Compound	Space group	Case	Method	Remark	Cell volume per atom [A^3/atom]	lab value
hexagonal TaTi2C3	P-6m2, No. 187	-	DFT (PBEsol)	-	11	-
monoclinic V3GaO8	Cm, No. 8	-3.6% uniaxial strain along [010]	SevenNet-l3i5 (machine-learned potential)	-	12	-
trigonal Pd2Tl3	P-3m1, No. 164	-	HSE12s	-	22	-
Ba2Ag6SnPb	Amm2	-	r2SCAN meta-GGA	-	26	-
tetragonal ZnYPd2	P4/mmm, No. 123	-	PET-OMat-S (machine-learned potential)	-	18	-
triclinic MgGaAlSeSTe2	P1, No. 1	-	MACE-MPA-0 (machine-learned potential)	-	29	-
HgGaCl	P3m1	-	vdW-DF-cx	-	27	-
rhombohedral MgHg3S2Te2	R3m, No. 160	-	DFT-LDA	-	29	-
monoclinic Pb2SeS3	Pm, No. 6	-	HSE06 hybrid DFT	-	29	-
tetragonal gadolinium vanadate	P4/nbm, No. 125	-	r2SCAN meta-GGA	-	12	GdVO4 (I41/amd): volume 13.86 Å³/atom (293 K, diffraction)
monoclinic Ba2SrB2O6	C2/m, No. 12	-	SevenNet-0 (machine-learned potential)	-	15	-
rhombohedral Ir4P4Te3S	R3, No. 146	-3% biaxial strain in the (0001) plane	HISS	-	17	-
tetragonal indium(III) arsenide	P4_2/mnm, No. 136	-	GFN1-xTB (tight binding)	-	30	InAs (F-43m): volume 27.79 Å³/atom (diffraction)
trigonal InGa3Te2S2	P3m1, No. 156	-	DFT-LDA	-	26	-
r-BN	R3m	-3% uniaxial strain along [11-20]	rev-vdW-DF2	-	9	unstrained BN (F-43m): volume 5.91 Å³/atom (diffraction)
rhombohedral Y2Ga2AlN5	R3m, No. 160	-	DFT (PBEsol)	-	14	-
trigonal tellurium	P3_121, No. 152	+0.5% uniaxial strain along [0001]	PBEsol+D3(BJ)	doubtful: it relaxed to a cell whose proportions differ from the given one's by over 8%	31	unstrained Te (P3221): volume 33.77 Å³/atom (diffraction)
cubic BaSrCrTaO6	F-43m, No. 216	-	r2SCAN meta-GGA	not the ground state	13	-
triclinic Hg3MgZn3Se7	P1, No. 1	-	HSE06 hybrid DFT	-	26	-
tetragonal Ba2RuRhGe2	P-4m2, No. 115	+1% uniaxial strain along [100]	vdW-DF-C09	-	25	-
orthorhombic Sc2Pd2AgAu	Amm2, No. 38	-	HSE06 hybrid DFT	-	18	-
orthorhombic CdZnSSe	Pmm2, No. 25	-	SG4	-	23	-
monoclinic RbNaMgO2	C2/c, No. 15	-1.5% biaxial strain in the (001) plane	MACE-MPA-0 (machine-learned potential)	-	16	-
CaF2	Fm-3m	-	SOGGA	-	13	volume 13.59 Å³/atom (298 K, diffraction)